Calculated properties

chalcopyrite InCuSe2 [I-42d, #122], -3% [001] uniaxial strain by MACE-MPA-0+D3(BJ) (machine-learned potential) -> volume 24 Å³/atom; vs observed: unstrained InCuSe2 (I-42d): volume = 24.24 Å³/atom (diffraction)
tetragonal Al3PAs2 [I-4m2, #119] by PBE+D3(BJ) -> volume 22 Å³/atom
anatase-type SnO2 [I41/amd] by RPBE -> volume 14 Å³/atom; vs observed: SnO2 (P42/mnm): volume = 11.97 Å³/atom (diffraction)
trigonal GeSi7C8 [P3m1, #156], +1% [0001] uniaxial strain by PET-OMAD-S+D3(BJ) (machine-learned potential) -> volume 10 Å³/atom
hexagonal NbTi6Sc [P-6m2, #187] by PET-OMAD-S (machine-learned potential) -> volume 17 Å³/atom
orthorhombic WVC2 [Pmm2, #25] by PBE -> volume 10 Å³/atom
tetragonal TiZrPb2O6 [P4mm, #99], +1.5% [100] uniaxial strain by PBE -> volume 14 Å³/atom
tetragonal CuSn2CdO4 [P4mm, #99], 2 GPa by rev-vdW-DF2 -> volume 15 Å³/atom
orthorhombic AlGa5P6 [C222, #21], (001) plane strained biaxially by +2.4% by PBEsol+D3(BJ) -> volume 21 Å³/atom
rhombohedral NbTaLi16P8O [R3, #146], (0001) plane strained biaxially by +0.5% by PET-OMat-S (machine-learned potential) -> volume 16 Å³/atom
hexagonal Ca3SSe2 [P-6m2, #187] by PET-OMat-S+D3(BJ) (machine-learned potential) -> volume 25 Å³/atom
tetragonal NbZrPb2O6 [P4/mmm, #123], 4 GPa by PBEsol -> volume 13 Å³/atom
hexagonal WSeTe [P-6m2, #187], (0001) plane strained biaxially by +0.75% by rev-vdW-DF2 -> volume 24 Å³/atom
Bi2ScAlO6 [P-6m2] by MACE-MPA-0 (machine-learned potential) -> volume 14 Å³/atom
orthorhombic ZrHfCo4Si4 [Cmmm, #65], (001) plane strained biaxially by +1.5% by PBEsol -> volume 13 Å³/atom
Cu3Au-type Zn3Ti, -1% [110] uniaxial strain by SevenNet-l3i5 (machine-learned potential) -> volume 15 Å³/atom; vs observed: unstrained Zn3Ti (Pm-3m): volume = 15.20 Å³/atom (diffraction)